Computed values

1. stannite Cu2CdSiTe4, under biaxial strain of +1.5% in the (001) plane: r²SCAN (remark: without LO-TO splitting) highest optical phonon frequency at Γ 344 cm⁻¹
2. 3R-tungsten(IV) sulfide, under uniaxial strain of -2.4% in the [1-100] direction, other dimensions fixed: rVV10 (remark: without LO-TO splitting) highest optical phonon frequency at Γ 418 cm⁻¹ [lab value: WS2 (P63/mmc): highest zone-centre phonon 438 cm⁻¹ (at 300 K, by infrared reflectance, on a pressed pellet)]
3. TeP2O6F2 (P-3): r2SCAN+D3(BJ) (remark: without LO-TO splitting) highest optical phonon frequency at Γ 1069 cm⁻¹
4. PtPbAsO6 (P312): HSE06 (remark: without LO-TO splitting) highest optical phonon frequency at Γ 668 cm⁻¹